Calculated properties

Sb2Te3, atomically thin sheet, +3% equibiaxial in-plane strain
functional: PBE
strain energy: 11.82 meV per atom
average in-plane stress σ2D (+ tensile, − compressive): 1.991 N/m

CdSnMgO3 [Pmm2]
functional: PBE
mean atomic volume: 18.0 Å3/atom

HfS3 [P21/m, no. 11]
functional: r²SCAN+rVV10
mh* (harmonic average over directions): 0.676 m_e

GeSc2Se2Te2 [R-3m, no. 166]
functional: PBEsol
mean atomic volume: 27.6 Å3/atom

chalcopyrite CuGaTe2 [I-42d], +1.6% biaxial strain in the (001) plane, other dimensions held
functional: PBE0
theoretical bandgap energy: 1.58 eV
expt.: unstrained CuGaTe2 (I-42d): band gap 1.24 eV (at about 300 K)

SnTi2SrO6 [Fm-3m, no. 225]
functional: MACE-MPA-0 (machine-learned potential)
mean atomic volume: 12.3 Å3/atom

Ge3Si2C [Imm2, no. 44]
functional: TPSS
density of states within about 0.2 eV of the Fermi energy: 0.060 states/eV per atom

Suzuki phase MgLi6F8
functional: PBEsol
remark: doubtful
mh* (harmonic average over directions): 3.550 m_e

V2ScLiO7 [C2, no. 5]
functional: PBE+U
mean atomic volume: 13.5 Å3/atom

Ga2Cu3Ti3B [Amm2, no. 38]
functional: PBEsol
E_f: -0.20 eV/atom

AlB2P3 [P3m1, no. 156]
functional: PET-OMat-S (machine-learned potential)
remark: doubtful: it includes the strain energy of another functional's geometry
E_f: 0.07 eV/atom

SrCaHf2O6 [Amm2]
functional: PBEsol
crystal density: 7.603 g cm⁻³
⟨dNN⟩: 2.136 Å
length of lattice vector a: 7.647 Å
b: 3.160 Å
unit cell dimension c: 10.50 Å
average distance from the Hf site to its 6 nearest neighbors: 2.088 Å

Al2InGa3Sb6 [P31m], -1.2% biaxial strain in the (0001) plane
functional: PBEsol
length of lattice vector a: 7.474 Å
unit cell dimension c: 7.247 Å
crystal density: 5.250 g cm⁻³
⟨dNN⟩: 2.649 Å
minimum distance from Sb to its nearest neighbors: 2.628 Å
maximum first-shell Sb–neighbour separation r_max: 2.810 Å

Na4SeSO8 [F222, no. 22], [100] axis strained by -3.6%, remaining dimensions unchanged
functional: HSE06+D3(BJ)
theoretical Eg^dir: 6.137 eV

Fe2KAs2 [I4/mmm, no. 139]
functional: LDA
magnetization M: 0.35 μB per atom

ordered CdS0.6Se0.4 [Cm, no. 8], (001) in-plane biaxial strain of -3%
functional: Stillinger-Weber (force field)
mean atomic volume: 24.9 Å3/atom

GaAlSbBi [P3m1, no. 156]
functional: PW91
bulk modulus B0: 42 GPa

MoP [P-6m2, no. 187], [1-100]–[11-20] shear strain: +2.25%
functional: PBE
⟨dNN⟩: 2.456 Å
minimum distance from P to its nearest neighbors: 2.456 Å
maximum first-shell P–neighbour separation r_max: 2.468 Å

fluorite-type SnO2 [Fm-3m]
functional: PBEsol
mean atomic volume: 11.0 Å3/atom
expt.: SnO2 (P42/mnm): volume 11.92 Å³/atom (diffraction)

AlIn2N3 [P3m1, no. 156]
functional: MACE-MPA-0+D3(BJ) (machine-learned potential)
frequency of the lowest Γ-point optical mode (negative values denote imaginary frequencies): 45.92 1/cm

EuB6 [Pm-3m, no. 221]
functional: revPBE
magnetization M: 0.97 μB per atom
expt.: net moment 1 μB/atom

Ti2CaBaO6 [P4/mmm, no. 123], ε_[110] = +1.6%, uniaxial
functional: r2SCAN
mean atomic volume: 12.2 Å3/atom

PdHfSe4 [P2/m, no. 10]
functional: PET-OMAD-S (machine-learned potential)
remark: doubtful: it includes the strain energy of another functional's geometry
E_f: -0.72 eV/atom

TiZrHf2S8 [P-42m, no. 111]
functional: HSE06
theoretical Eg^dir: 1.535 eV